Computed values

| Crystal | Symmetry | Case | Functional | Remark | Theoretical energy gap [eV] | expt. |
|---|---|---|---|---|---|---|
| Sc3Ru2Al | P4/mmm | (101) surface, 6.1 Å film | HISS | - | 0.00 | - |
| Rb2VF2Cl4 | C2/m, No. 12 | (110) slab, 16.8 Å film | HSE06 | - | 3.13 | - |
| CaYAgS3 | P21/m, No. 11 | - | HSE06 | - | 1.96 | - |
| Ni4Cu4Zn | I4/mmm, No. 139 | (001) slab, 3.6 Å film | HSE06 | - | 0.00 | - |
| VW3N4 | Imm2, No. 44 | (100) slab, 7.1 Å film | HSE06 | - | 0.00 | - |
| Ca2CdAs2 | Cmc21, No. 36 | (100) slab, 8.6 Å film | HSEsol | - | 1.05 | bulk Ca2CdAs2 (Cmc21): band gap 1.0 eV (UV/vis absorption) |
| Rb2MnF5 | P4/mmm | - | rSCAN | not the ground state | 0.75 | - |
| YHfNi | P4/nmm, No. 129 | (100) slab, 13.3 Å film | HSE06 | - | 0.00 | - |
| LaAu2 | Imma, No. 74 | - | MS-PBEl | - | 0.00 | - |
| CsPO2H2 | Pnma | - | r2SCAN | - | 5.78 | - |
| TiMo4S8Se2 | Cm, No. 8 | 2D sheet, 1 layer | HSE06+D3(BJ) | - | 0.16 | - |
| Sc3HfC2Sb2 | P3m1, No. 156 | (11-20) slab, 5.1 Å film | HSE06 | - | 0.00 | - |
| PtPdTe2Se2 | P21/c, No. 14 | - | HSE06 | - | 0.00 | - |
| Mg4Zn2S4TeSe | Cm, No. 8 | - | PBEsol | - | 2.43 | - |
| BaSr2CaO4 | P4/mmm, No. 123 | - | HSE12 | - | 4.28 | - |
| NbTe5 | Cmcm | sheet, 1 layer | HSE06+D3(BJ) | - | 0.00 | - |
| α-AgVO3 | - | (001) slab, 7.9 Å film | HSE06 | - | 3.20 | - |
| Mg2MnSe3 | Imm2, No. 44 | (100) slab, 4.2 Å film | HSE12 | not the ground state | 3.70 | - |
| CoNi2Cu | P4/mmm, No. 123 | - | HSE12s | - | 0.00 | - |
| MgYAl | P-62m, No. 189 | (10-10) slab, 6.3 Å film | HSE06 | - | 0.00 | - |
| TaMoO4 | I41md, No. 109 | (100) slab, 10.3 Å film | PBEsol | doubtful: the cell isn't fully relaxed | 0.00 | - |
| Cs2TaI6 | Fm-3m | (111) surface, 6.6 Å film | optPBE-vdW | - | 0.00 | - |
| MgFe4Rh5 | P4/mmm, No. 123 | - | HSE03 | - | 0.00 | - |
| La3Ga2Ge4 | C2/m, No. 12 | (010) slab, 8.5 Å film | HISS | - | 0.00 | - |
| SnPb2Mg2Se2Te3 | Imm2, No. 44 | - | HSE06 | - | 1.03 | - |
| Ti6ZnAs2 | P-62m, No. 189 | (10-10) slab, 11.9 Å film | HSE06 | - | 0.00 | - |
| La4B2O2N3 | Cm, No. 8 | - | PBEsol | - | 0.00 | - |
| RbSnCl3 | P21/m, No. 11 | (001) slab, 7.8 Å film | HISS | - | 5.09 | - |
| Ti4Au4Al3Tl | P-43m, No. 215 | - | HISS | - | 1.00 | - |
| TiRh2Al3 | P4/mmm | (110) surface, 8.3 Å film | HSE06 | - | 0.00 | - |
| TaV4Mo5 | P4/mmm, No. 123 | (110) slab, 8.7 Å film | PBEsol | - | 0.00 | - |
| SrNiH6 | R-3m | (11-20) surface, 7.0 Å film | HSEsol+SOC | - | 2.80 | - |